Simulation summary

| Crystal | Space group | System | Functional | Remark | Volume [Å³ per atom] | experiment |
|---|---|---|---|---|---|---|
| Ti2WNbO8 | Cm | - | r2SCAN+D3(BJ)-ATM | - | 11.7 | - |
| CoMnSb4 | P2/m | - | DFT-PBEsol | - | 20.2 | - |
| Mo2Zr2C3Si | P63mc | uniaxially strained by +0.75% along [1-100] | PET-MAD-S 1.6 (machine-learned potential) | - | 13.0 | - |
| MoTaS4 | P-6m2 | - | DFT (LDA) | - | 17.5 | - |
| half-Heusler PtTiGe | - | ε_biax = +0.8% in the (001) plane | PET-MAD-S 1.6+D3(BJ) (machine-learned potential) | - | 17.4 | - |
| GeSi2 | P3m1 | - | GFN1-xTB (tight binding) | - | 22.7 | - |
| HfZrSr2O6 | Amm2 | under 6 GPa | DFT-PBE | - | 13.9 | - |
| BN | Fmm2 | ε_biax = -1.2% in the (010) plane | DFT (LDA) | - | 8.6 | unstrained BN (F-43m): volume 5.91 Å³/atom (diffraction) |
| HgZn3Se2Te2 | Pmm2 | - | DFT-PBEsol | - | 26.5 | - |
| TaMo3S8 | Pmm2 | - | GFN1-xTB (tight binding) | doubtful: it relaxed to a cell whose proportions differ from the given one's by over 8% | 17.4 | - |
| Nb2SSe3 | P3m1 | - | GFN1-xTB (tight binding) | - | 17.2 | - |
| TaTiSi | Pnma | - | MACE-MPA-0 (machine-learned potential) | - | 16.1 | - |
| Ge5SSeTe3 | Cm | - | DFT-PBE | - | 25.7 | - |
| CuNd2O4 | I4/mmm | ε_biax = -1.5% in the (001) plane | DFT-PBEsol | - | 12.4 | unstrained CuNd2O4 (I4/mmm): volume 13.45 Å³/atom (20 K, diffraction) |
| Al3PAsSb | P3m1 | - | PET-MAD-S 1.6 (machine-learned potential) | - | 24.2 | - |
| rock-salt LaS | - | under 1.5 GPa | DFT-PBEsol | - | 24.0 | LaS (Fm-3m) at ambient pressure: volume 24.24 Å³/atom (diffraction) |
| GaAl2N3 | P3m1 | +1.5% biaxial strain in the (10-10) plane | PET-OMat-S (machine-learned potential) | - | 11.3 | - |
| Al2Ru | Fddd | - | DFT-r2SCAN | - | 13.7 | - |
| Re3B | Cmcm | under 8 GPa | PBE+rVV10L | - | 12.2 | Re3B (Cmcm) at ambient pressure: volume 12.21 Å³/atom (diffraction) |
| PbO | Pmn21 | ε_biax = +0.8% in the (010) plane | DFT (LDA) | doubtful | 17.9 | unstrained PbO (P4/nmm): volume 19.64 Å³/atom (diffraction) |
| TaAs2 | P6222 | - | DFT-PBE | - | 17.0 | - |
| LuNaS2 | R-3m | - | DFT-r2SCAN | - | 21.6 | volume 21.69 Å³/atom (300 K, diffraction) |
| TiWO4 | Cmmm | uniaxially strained by +3.6% along [100] | DFT-PBE | - | 11.3 | - |
| AlB2N2Sb | Cm | - | PBE+D4 | - | 14.3 | - |
| Sn4CuAu3 | C2/m | ε_biax = -2% in the (001) plane | SevenNet-0 (machine-learned potential) | - | 22.5 | - |
| rock-salt PbTe | - | - | GFN1-xTB (tight binding) | - | 30.2 | volume 33.73 Å³/atom (diffraction) |
| monoclinic InSe | - | - | r2SCAN+D4 | - | 27.2 | - |
| GaInO3 | Cm | - | DFT-r2SCAN | - | 12.1 | GaInO3 (P63/mmc): volume 11.42 Å³/atom (diffraction) |
| Sn2CuAu | Pnnm | uniaxially strained by +2% along [001] | CHGNet 0.3.0 (machine-learned potential) | - | 21.7 | - |
| ZnScInO4 | R3m | under 4 GPa | DFT (LDA) | - | 12.0 | - |
| Hg2La | P6/mmm | ε_biax = -2% in the (0001) plane | DFT-PBE | - | 26.6 | unstrained Hg2La (P6/mmm): volume 25.83 Å³/atom (diffraction) |
| Al2In | P-3m1 | - | PET-MAD-S 1.6 (machine-learned potential) | - | 19.2 | - |